Simulation summary

crystal & space group & case & experimental value & method & theoretical energy gap [eV] \\
\hline
Ag$_2$In & Amm2, #38 & - & - & PBE+D3(BJ) & 0.00 \\
MgZn$_4$S$_5$ & R3m, #160 & +1.5% biaxial strain parallel to (0001) & - & PBE0 & 3.89 \\
HfZrO4 & I41md & - & - & HSE06 hybrid DFT & 5.48 \\
SnGeSeTe & Pmn2$_1$, #31 & - & - & rev-vdW-DF2 & 0.26 \\
tetragonal perovskite BaTiO$_3$ & - & - & band gap = 3.2 eV (tetragonal) & GW (G₀W₀@LDA) & 3.38 \\
MgCdZn$_4$S$_6$ & R3m, #160 & -0.5% biaxial strain parallel to (11$\bar{2}$0) & - & DFT-LDA & 1.62 \\
ScAl3O6 & Cm & - & - & DFT (PBE) & 4.22 \\
LaAsTe$_3$ & P2$_1$/m, #11 & - & - & DFT-LDA & 0.00 \\
InGa$_3$Al$_2$N$_6$ & P3m1, #156 & - & - & HSE06@PBE & 2.19 \\
ZrSiO$_4$ & P2$_1$, #4 & cell parameters taken from ZrTiO$_4$ & unstrained ZrSiO4 (I41/amd): band gap = 7.1 eV (estimate from synchrotron-excited luminescence spectra) & TPSS & 2.67 \\
TaMoS$_3$Se & P3m1, #156 & -2% biaxial strain parallel to (0001) & - & PBE+D3(BJ) & 0.00 \\
NdSe & Fm$\bar{3}$m, #225 & cell parameters taken from NdTe & unstrained NdSe (NaCl type, Fm-3m): band gap = 0 eV (metallic, no gap) & LDA (VWN) & 0.00 \\